[PET-OMat-S (machine-learned potential)] InGa2As2Sb (Imm2): formation energy = -0.2 eV/atom
[LDA] beta-Li3N (P63/mmc), +2.25% biaxial strain in the (10-10) plane, other dimensions held (remark: without LO-TO splitting): highest zone-center phonon = 609 cm-1
[PBE] TiSn2GeO8 (Cmm2), on the lattice of HfSn2GeO8 (remark: doubtful): electron effective mass = 0.28 m_e
[PBE+D3(BJ)] Sn3ZnO4 (Pmm2), -0.75% equibiaxial strain in (001): energy relative to the unstrained cell = 1.100 meV/atom, mean in-plane stress, positive in tension = -1.138 GPa
[PET-OMAD-S (machine-learned potential)] In4N3As (Pmm2): volume = 18 Å³/atom
[MACE-MPA-0 (machine-learned potential)] Hf2ZrNiSi4 (Pm), +2% uniaxial strain along [010], other dimensions held: energy relative to the unstrained cell = 4.580 meV/atom, uniaxial stress, positive in tension = 4.412 GPa
[PBE0@PBE] beta-Ge3N4: calculated smallest direct gap = 4.014 eV
[optB88-vdW] rock-salt MgO: volume = 10 Å³/atom [experimental value: volume = 9.33 Å³/atom (298 K, diffraction)]